Simulation summary

Calculations on Lu2O2Te in P-3m1 with HSE06 yield a computed minimum vertical gap between the valence and conduction bands of 1.16 eV.

With HSE06, we obtain for HgCd2Pt3Te6Cl6 in P-31m a computed VBM–CBM gap of 0.57 eV.

Calculations on WOBr4 in I4 with HSE06 yield a computed minimum vertical gap between the valence and conduction bands of 2.00 eV.

Calculations on CsTaO3 in P4mm with r2SCAN yield a net magnetic moment μ of 0.00 μB/atom.

Calculations on Sr3Ag8TiNb3O13 in P-1 (wavelength: 633, thickness: 10) with r²SCAN+rVV10 yield a 633 nm reflectivity contrast between light polarizations of 12 points.

With r2SCAN, we obtain for Na4SrPd in Cmcm an energy width of the hyperbolic regime of 0.00 eV, a chroma C* of 11, a color coordinate L* of 87, a CIELAB a* of 0.00, a b* value of 11 and a lowest principal plasma energy of 3.69 eV.

With r2SCAN, we obtain for rock-salt InAs a net magnetic moment μ of 0.00 μB/atom.

With HSE06, we obtain for Si7P8 in C2/m (temperature: 300) a c-axis κ_l at room temperature obtained by solving the BTE at the HSE06 level of 25.42 W/m·K.

Calculations on Cu2ZnTi2Ta2O12 in Pnnn with r²SCAN+U yield a density of 6.74 g/cm^3 and an energy relative to competing phases of 26 meV atom⁻¹.

With DD-r²SCANH, we obtain for LiMgAlF6 in P312 a computed VBM–CBM gap of 14.55 eV.

Calculations on LiMoF4 in P21/c with r²SCAN+U+rVV10 yield a net magnetic moment μ of 0.00 μB/atom.

With r²SCAN+rVV10, we obtain for B4O3N2 in P1 a net magnetic moment μ of 0.00 μB/atom.

Calculations on Ge3SiO8 in P-421m with r2SCAN yield a computed VBM–CBM gap of 2.87 eV.

With Boltzmann equation in r²SCAN, we obtain for stannite Cu2CdGeSe4 in I-42m an off-diagonal share of the lattice thermal conductivity at room temperature from r2SCAN Boltzmann transport of 2.88 %, a κ_L,max/κ_L,min at room temperature (r2SCAN, BTE) of 1.12, a lowest principal lattice thermal conductivity at room temperature from the phonon Boltzmann equation with r2SCAN force constants of 3.85 W/m·K, a mean relative phonon linewidth at room temperature (r2SCAN) of 3.8 % and a mean κ_lat at room temperature obtained by solving the phonon Boltzmann equation with r2SCAN force constants of 4.15 W/m·K.

With HSE06, we obtain for GaAl3N4 in Pmn2_1 a computed VBM–CBM gap of 4.98 eV. In experiments on GaAl3N4 (alloy, P63mc), the band gap is 5.2 eV (film, doped, 295 K, photoluminescence).

With r²SCAN+rVV10, we obtain for the (001) facet of BaSn3S4 in Pm a surface energy γ of 0.56 J/m².